Simulation summary

rhombohedral BeSSe7V4 (R3m, No. 160)
functional: HSE06 hybrid DFT
theoretical smallest valence-to-conduction band separation at the same k-point: 1.07 eV

rhombohedral AlO3Rh (R3m, No. 160)
functional: HSE06 hybrid DFT
theoretical smallest valence-to-conduction band separation at the same k-point: 3.89 eV

tetragonal Al2La2O7Ra (I4/mmm, No. 139)
functional: HSE06 hybrid DFT
theoretical smallest valence-to-conduction band separation at the same k-point: 4.51 eV
theoretical E_g (with SOC): 3.85 eV
theoretical density: 7.34 g/cc
decomposition energy (negative if stable): 88 meV/atom

monoclinic CoGeNaO4 (P21/m, No. 11)
functional: HSE06 hybrid DFT
theoretical smallest valence-to-conduction band separation at the same k-point: 4.49 eV

monoclinic NaO2Ta (P21/m, No. 11)
functional: HSE06 hybrid DFT
theoretical smallest valence-to-conduction band separation at the same k-point: 1.10 eV
theoretical E_g (with SOC): 0.96 eV

orthorhombic In2KNa9O8 (Pnma, No. 62)
functional: HSE06 hybrid DFT
theoretical smallest valence-to-conduction band separation at the same k-point: 3.29 eV
theoretical E_g (with SOC): 3.29 eV

calcite-type thulium borate
functional: HSE06 hybrid DFT
remark: 4f levels left out
theoretical smallest valence-to-conduction band separation at the same k-point: 7.43 eV

orthorhombic HfPbS3 (Cmcm, No. 63)
functional: r²SCAN+rVV10
theoretical smallest valence-to-conduction band separation at the same k-point: 1.68 eV

Bi4O4TeS (P2/m)
functional: HSE06 hybrid DFT
theoretical smallest valence-to-conduction band separation at the same k-point: 1.34 eV
theoretical density: 9.23 g/cc

Ca2Mg3ZnP4 (P-3m1)
functional: r²SCANh
theoretical smallest valence-to-conduction band separation at the same k-point: 1.87 eV
theoretical density: 2.72 g/cc
decomposition energy (negative if stable): 5 meV/atom

KAuS (Cmcm)
functional: r2SCAN meta-GGA
theoretical smallest valence-to-conduction band separation at the same k-point: 2.64 eV

monoclinic thionyl fluoride (SOF2) (Cm, No. 8)
functional: HSE06 hybrid DFT
theoretical smallest valence-to-conduction band separation at the same k-point: 7.30 eV

calcio-olivine (dicalcium silicate)
functional: HSE06 hybrid DFT
theoretical smallest valence-to-conduction band separation at the same k-point: 6.06 eV

Ag2InBTe4 (I-4)
functional: HSE06 hybrid DFT
theoretical smallest valence-to-conduction band separation at the same k-point: 1.48 eV

triclinic As2La4O4S5 (P1, No. 1)
functional: HSE06 hybrid DFT
theoretical smallest valence-to-conduction band separation at the same k-point: 2.09 eV

Ca2SnC6O6N6 (R-3)
functional: r²SCANh
theoretical smallest valence-to-conduction band separation at the same k-point: 4.02 eV
theoretical E_g (with SOC): 3.99 eV
theoretical density: 3.11 g/cc
decomposition energy (negative if stable): 120 meV/atom

ZrCuSiAs-type AsLaMnO (P4/nmm, No. 129)
functional: HSE06 hybrid DFT
theoretical smallest valence-to-conduction band separation at the same k-point: 1.77 eV
expt.: band gap = 1.0 eV (approximate)

rhombohedral germanium selenide (R3m, No. 160)
functional: HSE06 hybrid DFT
theoretical smallest valence-to-conduction band separation at the same k-point: 0.75 eV
expt.: GeSe (orthorhombic layered, Pnma): smallest direct gap = 1.21 eV (300 K, photoreflectance)

δ-bismuth triborate, no spin
functional: r2SCAN meta-GGA
theoretical smallest valence-to-conduction band separation at the same k-point: 4.68 eV

BiBO3 (R-3c)
functional: HSE06 hybrid DFT
theoretical smallest valence-to-conduction band separation at the same k-point: 4.45 eV

cubic As4K6Mg3S12 (I-43d, No. 220)
functional: HSE06 hybrid DFT
theoretical smallest valence-to-conduction band separation at the same k-point: 3.84 eV
theoretical density: 2.27 g/cc
decomposition energy (negative if stable): 37 meV/atom

orthorhombic NaPrSe3Sn (Imm2, No. 44)
functional: HSE06 hybrid DFT
remark: 4f levels left out
theoretical smallest valence-to-conduction band separation at the same k-point: 1.95 eV
theoretical E_g (with SOC): 1.63 eV

trigonal Ga2PTe (P-3m1, No. 164)
functional: HSE06 hybrid DFT
theoretical smallest valence-to-conduction band separation at the same k-point: 1.88 eV

trigonal GeSn2Te3 (P3m1, No. 156)
functional: HSE06 hybrid DFT
theoretical smallest valence-to-conduction band separation at the same k-point: 0.73 eV

tetragonal Cu2Te4TiZn (P-42m, No. 111)
functional: HSE06 hybrid DFT
theoretical smallest valence-to-conduction band separation at the same k-point: 2.03 eV
theoretical density: 5.52 g/cc
decomposition energy (negative if stable): -9 meV/atom

monoclinic GeHf3O16Ti4 (P2/c, No. 13)
functional: HSE06 hybrid DFT
theoretical smallest valence-to-conduction band separation at the same k-point: 4.66 eV

rhombohedral Ag3S3Y (R-3, No. 148)
functional: r2SCAN meta-GGA
theoretical smallest valence-to-conduction band separation at the same k-point: 1.71 eV

rhombohedral Ag3Cd3Ga11Te20 (R3, No. 146)
functional: HSE06 hybrid DFT
theoretical smallest valence-to-conduction band separation at the same k-point: 1.84 eV

monoclinic Na2Se3Ti (C2/m, No. 12)
functional: HSE06 hybrid DFT
theoretical smallest valence-to-conduction band separation at the same k-point: 1.77 eV

RbYHf2O6 (P2/m)
functional: r²SCAN0
theoretical smallest valence-to-conduction band separation at the same k-point: 6.22 eV
theoretical density: 5.75 g/cc
decomposition energy (negative if stable): 85 meV/atom

trigonal Al2Ba3HfO8 (P-3m1, No. 164)
functional: HSE06 hybrid DFT
theoretical smallest valence-to-conduction band separation at the same k-point: 5.60 eV

tetragonal calcium sulfate (CaSO4) (I-42m, No. 121)
functional: HSE06 hybrid DFT
theoretical smallest valence-to-conduction band separation at the same k-point: 8.49 eV